{"compound": "L12 TiPd₃", "space_group": "Pm-3m", "system": "under biaxial strain of +2% in the (001) plane", "method": "r2SCAN meta-GGA", "volume [Å³/atom]": 15.0, "measured": "unstrained TiPd3 (Pm-3m): volume 13.94 Å³/atom (diffraction)"}
{"compound": "BiSeCl", "space_group": "Pmmn", "method": "r²SCAN+rVV10+SOC", "volume [Å³/atom]": 29.8}
{"compound": "Fe₃InAl₂", "space_group": "P4/mmm", "method": "DFT-LDA", "remark": "doubtful: it relaxed to a cell whose proportions differ from the given one's by over 8%", "volume [Å³/atom]": 12.3}
{"compound": "RbKBr₂", "space_group": "R-3m", "method": "PET-OMat-S (machine-learned potential)", "volume [Å³/atom]": 40.5}
{"compound": "Cd3GeI8", "space_group": "R-3m", "system": "-0.5% biaxial strain in the (0001) plane", "method": "rVV10", "volume [Å³/atom]": 36.5}
{"compound": "Ga₄BAs₅", "space_group": "R3m", "method": "r2SCAN meta-GGA", "volume [Å³/atom]": 21.0}
{"compound": "KRb₂Ag₃Sb₂", "space_group": "R-3m", "method": "PET-MAD-S 1.6 (machine-learned potential)", "volume [Å³/atom]": 33.6}
{"compound": "Pd₄Ag₄AlGa", "space_group": "Cmmm", "method": "r2SCAN meta-GGA", "volume [Å³/atom]": 15.5}
{"compound": "MnFeTe₂", "space_group": "P-4m2", "method": "vdW-DF-cx", "volume [Å³/atom]": 20.9}
{"compound": "BaSrTa₄O₁₂", "space_group": "P2/m", "method": "HISS", "volume [Å³/atom]": 13.5}
{"compound": "Al7As2Sb5", "space_group": "R3m", "system": "-2% uniaxial strain along [11-20]", "method": "DFT (PBEsol)", "volume [Å³/atom]": 27.0}
{"compound": "Li₂O", "space_group": "P4₂/mnm", "method": "HSE06 hybrid DFT", "volume [Å³/atom]": 9.3, "measured": "Li2O (Fm-3m): volume 8.22 Å³/atom (diffraction)"}